{"compound": "ReS3SeSn", "space_group": "No. 156", "system": "pressurized to 0.5 GPa", "method": "rVV10", "density of states at the Fermi level [states/eV per atom]": 0.402, "spin polarisation near the Fermi level [%]": 75.47, "largest spin moment on one atom [μB]": 0.829}
{"compound": "SiSn3", "space_group": "No. 115", "system": "-1.5% biaxial strain parallel to (100)", "method": "PBE", "lattice constant c [Å]": 6.277, "density [g/cm³]": 5.058, "mean distance to the nearest neighbour [Å]": 2.696, "shortest distance from Sn to its first shell of neighbours [Å]": 2.650, "longest distance from Sn to its first shell of neighbours [Å]": 2.821, "strain normal to the (100) plane [%]": 1.023}
{"compound": "MoTa3O8", "space_group": "Cm", "system": "at 6 GPa", "method": "LDA", "volume [Å³/atom]": 12}
{"compound": "Ba2TiO4 (barium orthotitanate)", "space_group": "No. 139", "system": "at the lattice parameters of Ba2HfO4", "method": "PBE", "remark": "without LO-TO splitting", "top optical phonon [cm-1]": 493}
{"compound": "Si5Ta3", "space_group": "No. 123", "system": "pressurized to 15 GPa", "method": "r2SCAN", "change in volume [%]": -7.404}
{"compound": "LuOF (lutetium oxyfluoride)", "space_group": "No. 166", "method": "PBEsol", "calculated smallest direct gap [eV]": 3.481}
{"compound": "SnSb (tin antimonide)", "space_group": "No. 123", "system": "+1.5% strain along [110], no Poisson relaxation", "method": "r2SCAN", "density of states within about 0.2 eV of the Fermi level [states/eV per atom]": 0.530, "uniaxial stress, positive in tension [GPa]": 1.312}
{"compound": "Au2GeS3", "space_group": "No. 9", "method": "PBEsol", "remark": "doubtful", "shortest distance from Au to another atom [Å]": 2.321}
{"compound": "tetradymite-type Sb2SeTe2", "space_group": "No. 166", "system": "+2% biaxial strain parallel to (0001)", "method": "MACE-MPA-0+D3(BJ) (machine-learned potential)", "lowest optical phonon at the zone centre (negative if imaginary) [cm⁻¹]": 53.96}
{"compound": "Bi3O4", "system": "sheet", "method": "PBE", "density of states within about 0.2 eV of the Fermi level [states/eV per atom]": 0.167}
{"compound": "BaC2 (barium carbide)", "space_group": "No. 139", "system": "at the lattice parameters of CaC2", "method": "PBEsol", "mean Fermi velocity [10⁵ m/s]": 3.229}
{"compound": "LaO6RbZr2", "space_group": "No. 38", "system": "+1.6% biaxial strain parallel to (001)", "method": "PBE", "lattice constant a [Å]": 8.522, "lattice constant b [Å]": 5.981, "lattice constant c [Å]": 5.879, "density [g/cm³]": 5.572, "mean distance to the nearest neighbour [Å]": 2.209, "shortest distance from Zr to its first shell of neighbours [Å]": 2.074}
{"compound": "hexagonal Mg2Ni", "space_group": "P6222", "method": "LAK", "remark": "doubtful: it includes the strain energy of another functional's geometry", "energy of formation [eV/atom]": -0.1, "lab value": "formation enthalpy = -12.4 kcal/mol (hexagonal, 298 K)"}
{"compound": "AsIn4P2Sb", "space_group": "No. 160", "system": "+0.8% biaxial strain parallel to (0001)", "method": "PBE+D3", "calculated band gap [eV]": 0.0}
{"compound": "Mo2Se3Te", "space_group": "No. 44", "system": "+0.75% biaxial strain parallel to (010)", "method": "r2SCAN+rVV10", "calculated band gap [eV]": 0.8, "lab value": "Mo2Se3Te (alloy, P63/mmc): optical gap = 1.42 eV (1 layer, photoluminescence peak)"}
{"compound": "TlScTi2S6", "space_group": "Pmm2", "method": "PBE", "lowest optical phonon at the zone centre (negative if imaginary) [cm⁻¹]": 32.57}